Computed values

[DFT (r2SCAN)] cubic perovskite PbGeO3: calculated min. direct gap = 1.940 eV
[HSE06@PBE] trigonal Ga2InAlO6 (P-3m1), +1.5% biaxial strain in the (10-10) plane, other dimensions held: calculated min. direct gap = 3.310 eV
[DFT (r2SCAN)] rhombohedral BiLiF6 (R-3): calculated min. direct gap = 3.433 eV
[PBE+D3(BJ)] monoclinic Mo4SSe7 (Pm), +1.2% uniaxial strain along [100]: calculated min. direct gap = 1.064 eV
[r2SCANh] rhombohedral Zn3Cd2S3Se2 (R3m): calculated min. direct gap = 2.339 eV
[HSE06@PBE] spinel Ga2CdO4, +1% uniaxial strain along [110]: calculated min. direct gap = 3.028 eV [experimental value: unstrained Ga2CdO4 (Fd-3m): band gap 3.5 eV (powder, diffuse reflectance)]
[hybrid DFT (HSE06)] rhombohedral GaBi2ScO6 (R-3): calculated min. direct gap = 4.018 eV
[TPSS] hexagonal K3P (P6_3/mmc): calculated min. direct gap = 0.388 eV